DFT-PBEsol gives BAlPSb (space group P3m1, No. 156) a volume of 17.6 Å³ per atom.

PET-OMat-S (machine-learned potential) predicts that niobium dioxide (space group I41/amd, No. 141) (under an applied pressure of 3 GPa) has a volume of 12.1 Å³ per atom. Measurements on NbO2 (I41/a) at ambient pressure find a volume of 11.68 Å³/atom (diffraction).

DFT-PBEsol gives CoNiSi4 (space group R-3m, No. 166) ((10-10) in-plane biaxial strain of -1%) a volume of 12.5 Å³ per atom.

Stillinger-Weber (force field) predicts that HgZnSe2 (space group P3m1) has a volume of 25.3 Å³ per atom.

DFT (r2SCAN) predicts that ZnPbSSe (space group P3m1) (at 1.5 GPa) has a volume of 27.3 Å³ per atom.

SevenNet-l3i5 (machine-learned potential) gives GeHfO4 (space group Cmmm, No. 65) (ε_[001] = -1.6%, uniaxial) a volume of 11.2 Å³ per atom. When unstrained GeHfO4 (I41/a) is measured, the volume is 10.34 Å³/atom (diffraction).

DFT-PBE predicts that M'-yttrium tantalate ((001) in-plane biaxial strain of -0.75%) has a volume of 12.4 Å³ per atom. Measurements on unstrained YTaO4 (P2/c) find a volume of 12.25 Å³/atom (diffraction).

DFT (LDA) predicts that InNaSe (space group P4/mmm) has a volume of 29.0 Å³ per atom.

DFT (LDA) gives AlBNAs (space group Pmm2, No. 25) (under an applied pressure of 8 GPa) a volume of 11.2 Å³ per atom.

DFT-PBE predicts that HfZr3O8 (space group P-4m2) (-1.5% biaxial strain in the (001) plane) has a volume of 11.2 Å³ per atom.

revPBE gives SnSi7 (space group P-43m) a volume of 22.5 Å³ per atom.

EAM (force field) gives Co3NiCu4 (space group C2, No. 5) a volume of 11.4 Å³ per atom.

DFT-PBEsol gives PtCd2 (space group Fm-3m, No. 225) a volume of 21.0 Å³ per atom.

DFT (LDA) predicts that Sb5Sn (space group R32, No. 155) has a volume of 27.0 Å³ per atom.

DFT-PBE gives ScHfCu2 (space group P4/mmm, No. 123) (ε_[100] = +1%, uniaxial) a volume of 17.3 Å³ per atom.

SCC-DFTB (tight binding) gives R8 silicon a volume of 18.2 Å³ per atom. Experiment gives Si (Fd-3m) a volume of 20.02 Å³/atom (298 K, diffraction).

PET-MAD-S 1.6 (machine-learned potential) gives brookite titanium dioxide (space group Pbca, No. 61) ((010) in-plane biaxial strain of -0.8%) a volume of 10.6 Å³ per atom. As measured, unstrained TiO2 (Pbca) has a volume of 10.72 Å³/atom (diffraction).

revPBE+D3(BJ) gives cubic antiperovskite Ca3GeO a volume of 20.3 Å³ per atom. In the lab, it shows a volume of 21.14 Å³/atom (diffraction).

rev-vdW-DF2 gives MgPtAgGa (space group F-43m) a volume of 16.3 Å³ per atom.

PBE+D3(BJ) predicts that TiSnS4 (space group P-3m1, No. 164) has a volume of 20.4 Å³ per atom.

DFT-PBEsol gives CeLaZn4 (space group Imm2, No. 44) ((001) in-plane biaxial strain of -0.75%) a volume of 20.4 Å³ per atom.

DFT-PBE gives InGa2AlSb4 (space group R3m, No. 160) ((11-20) in-plane biaxial strain of -1%) a volume of 31.3 Å³ per atom.

PET-MAD-S 1.6 (machine-learned potential) gives WMoPt2 (space group Pm, No. 6) (ε_[001] = +4.5%, uniaxial) a volume of 15.6 Å³ per atom.

PET-OMat-S (machine-learned potential) predicts that Fe3Co2Mn (space group P4/mmm, No. 123) ((001) in-plane biaxial strain of -1%) has a volume of 11.3 Å³ per atom.

DFT (LDA) gives Hf3ZrS6Se2 (space group Pm, No. 6) ((001) in-plane biaxial strain of +3%) a volume of 22.1 Å³ per atom.

PET-MAD-S 1.6 (machine-learned potential) predicts that Sc3BN4 (space group I4/mmm, No. 139) has a volume of 10.5 Å³ per atom.

AM05 gives Ca3ZnF8 (space group Cmmm) a volume of 12.8 Å³ per atom.

DFT-PBE gives 6H-zinc sulfide (ε_[0001] = -3%, uniaxial) a volume of 19.9 Å³ per atom. In the lab, unstrained ZnS (8-layer polytype, P63mc) shows a volume of 19.71 Å³/atom (diffraction).

optB88-vdW predicts that La2IrIn8 (space group P4/mmm, No. 123) has a volume of 26.0 Å³ per atom. In experiments on La2IrIn8 (P4/mmm), the volume is 24.79 Å³/atom (293 K, diffraction).

SevenNet-0 (machine-learned potential) predicts that B2NP (space group R3m) (+3% biaxial strain in the (0001) plane) has a volume of 9.2 Å³ per atom.

DFT-PBEsol gives zirconium nitride (space group P63/mmc, No. 194) (P63mc symmetry prior to optimization) a volume of 12.3 Å³ per atom. Measurements on ZrN (Fm-3m) find a volume of 11.99 Å³/atom (diffraction).

DFT (r2SCAN) predicts that cotunnite (PbCl2) (space group Pnma) (-0.8% uniaxial strain along [100]) has a volume of 26.6 Å³ per atom. Measurements on unstrained PbCl2 (Pnma) find a volume of 25.91 Å³/atom (diffraction).